{"compound": "Cu2GeSe3", "space_group": "Cc", "experiment": "formation enthalpy -173.9 kJ/mol (powder, 298 K, EMF with a solid Cu+ electrolyte)", "method": "DFT (PBEsol)", "formation energy from the elements [eV/atom]": -0.2}
{"compound": "trigonal Al4 As1 Ga2 Sb5", "space_group": "P3m1", "method": "DFT (PBEsol)", "formation energy from the elements [eV/atom]": -0.1}
{"compound": "cubic perovskite BaRuO3", "space_group": "Pm-3m", "method": "LAK", "formation energy from the elements [eV/atom]": -2.1}
{"compound": "tetragonal In1 Na1 Se2", "space_group": "I-42d", "method": "WC", "remark": "doubtful: it includes the strain energy of another functional's geometry", "formation energy from the elements [eV/atom]": -0.8}